{"formula": "Ta2Ni4Al3Ge3", "sg": "I4/mmm", "xc": "GGA-PBEsol", "remark": "without LO-TO splitting", "highest-frequency Γ mode without LO–TO splitting [cm-1]": 324}
{"formula": "hexagonal ZnLuAg", "sg": "P-62m, #189", "xc": "GGA-PBEsol", "lowest ω_opt(Γ) (< 0 if imaginary) [cm-1]": 63.07}
{"formula": "orthorhombic Ru2MoTi3", "sg": "Cmmm, #65", "xc": "PET-OMat-S (machine-learned potential)", "lowest ω_opt(Γ) (< 0 if imaginary) [cm-1]": 130.4}
{"formula": "orthorhombic NiTaTi", "sg": "Fmmm, #69", "xc": "GGA-PBEsol", "longitudinal wave speed c_L in a polycrystal [km/s]": 4.954, "transverse elastic wave velocity in the polycrystal [km/s]": 2.257, "Debye temperature from elastic constants [K]": 308.9}
{"formula": "rhombohedral GaCo3Sc2", "sg": "R-3m, #166", "xc": "HSE06", "C33 [GPa]": 267.6, "C44 [GPa]": 40.37, "Poisson's ratio (Voigt–Reuss–Hill average)": 0.340, "longitudinal wave speed c_L in a polycrystal [km/s]": 5.706, "transverse elastic wave velocity in the polycrystal [km/s]": 2.807, "Debye temperature from elastic constants [K]": 390.7}
{"formula": "hexagonal Cu2Ca2PAs", "sg": "P-6m2, #187", "case": "-1.6% strain applied along the [1-100] axis", "xc": "MACE-MPA-0 (machine-learned potential)", "energy difference ΔE with respect to the unstrained lattice [meV/atom]": 2.040, "σ (uniaxial, tension positive) [GPa]": -2.101}
{"formula": "monoclinic Nb2LuYO8", "sg": "Cm, #8", "xc": "GGA-PBEsol", "ΔH_f [eV atom⁻¹]": -3.14}
{"formula": "trigonal zinc oxide", "sg": "P3m1, #156", "case": "(0001) biaxial strain, ε = +2.4%", "xc": "HSE06", "lattice constant a [Å]": 3.316, "lattice constant c [Å]": 12.88, "theoretical density [g cm⁻³]": 5.509, "mean NN distance [Å]": 1.992, "shortest bond length from Zn to its first coordination sphere [Å]": 1.986, "longest center-to-vertex distance in the Zn coordination polyhedron [Å]": 2.003, "measured": "unstrained ZnO (wurtzite, P63mc): density 5.67 g/cm³ (300 K)"}
{"formula": "trigonal Al2Ga2AsSb3", "sg": "P3m1, #156", "case": "(11-20) biaxial strain, ε = -1%", "xc": "r²SCAN", "volume [Å³/atom]": 27.3}
{"formula": "orthorhombic W5Nb3", "sg": "Pmm2, #25", "xc": "N12", "ΔH_f [eV atom⁻¹]": 0.07}
{"formula": "tetragonal SnCaN2", "sg": "I-42d, #122", "xc": "r²SCAN", "calculated bandgap [eV]": 1.71, "measured": "SnCaN2 (R-3m): band gap 2.3 eV (UV-vis diffuse reflectance)"}
{"formula": "CaAs3", "sg": "C2/m", "xc": "GGA-PBEsol", "volume [Å³/atom]": 22.1, "measured": "CaAs3 (P-1): volume 22.86 Å³/atom (diffraction)"}
{"formula": "tetragonal HgLi2GeTe4", "sg": "I-42m, #121", "xc": "GGA-PBEsol", "volume [Å³/atom]": 30.2}
{"formula": "CaZnAsF", "sg": "P4/nmm", "xc": "r²SCAN", "theoretical density [g cm⁻³]": 4.781, "mean NN distance [Å]": 2.447, "lattice constant a [Å]": 3.972, "lattice constant c [Å]": 8.777, "mean distance between the calcium site and the 4 closest atoms [Å]": 2.353}
{"formula": "InGa2AlSb3As", "sg": "Amm2", "xc": "PET-MAD-S 1.6 (machine-learned potential)", "ΔH_f [eV atom⁻¹]": -0.27}
{"formula": "trigonal CV2", "sg": "P-3m1, #164", "case": "+2% strain applied along the [0001] axis", "xc": "HSE12", "DOS near E_F (about ±0.2 eV) [states/eV per atom]": 0.297, "average band velocity magnitude at E_F [10⁵ m/s]": 2.868, "energy difference ΔE with respect to the unstrained lattice [meV/atom]": 6.609, "σ (uniaxial, tension positive) [GPa]": 9.590}
{"formula": "brookite titanium dioxide", "xc": "r²SCAN", "lowest ω_opt(Γ) (< 0 if imaginary) [cm-1]": 123.9, "orientationally averaged electronic relative permittivity ε_r,∞": 6.362, "directionally averaged long-wavelength refractive index": 2.522, "measured": "refractive index 2.583 (brookite, single crystal, lower of two listed indices); TiO2 (P42/mnm): electronic permittivity 6.34 (average over crystal directions)"}
{"formula": "LiIn2SbTe2", "sg": "I-4m2", "case": "+0.75% biaxial strain in the (110) plane", "xc": "GGA-PBEsol", "energy difference ΔE with respect to the unstrained lattice [meV/atom]": 0.416, "average in-plane stress (σ_xx + σ_yy)/2 (tensile > 0) [GPa]": 0.266}
{"formula": "cubic GaCoFe2", "sg": "F-43m, #216", "xc": "OFR2", "ΔH_f [eV atom⁻¹]": -0.16}
{"formula": "orthorhombic PdPtGeSi", "sg": "Pmn21, #31", "xc": "MACE-MPA-0 (machine-learned potential)", "G_VRH [GPa]": 50.41, "aggregate Young's modulus Y (VRH) [GPa]": 135.4, "Poisson's ratio (Voigt–Reuss–Hill average)": 0.343, "longitudinal wave speed c_L in a polycrystal [km/s]": 4.463, "transverse elastic wave velocity in the polycrystal [km/s]": 2.183, "Debye temperature from elastic constants [K]": 291.0}
{"formula": "cubic Nb2TaTi", "sg": "F-43m, #216", "xc": "RPA@r2SCAN", "ΔH_f [eV atom⁻¹]": 0.05}
{"formula": "hexagonal TiHf2N", "sg": "P63/mmc, #194", "xc": "HSE06", "DOS near E_F (about ±0.2 eV) [states/eV per atom]": 0.454}
{"formula": "tetragonal Sn2Mg2Sr", "sg": "I4/mmm, #139", "xc": "HISS", "DOS near E_F (about ±0.2 eV) [states/eV per atom]": 0.348, "C11 [GPa]": 36.95, "C12 [GPa]": 24.68, "C13 [GPa]": 34.98, "C33 [GPa]": 49.73, "C44 [GPa]": -23.79}
{"formula": "rhombohedral Ca2SbI", "sg": "R-3m, #166", "xc": "GGA-PBEsol", "volume [Å³/atom]": 33.3}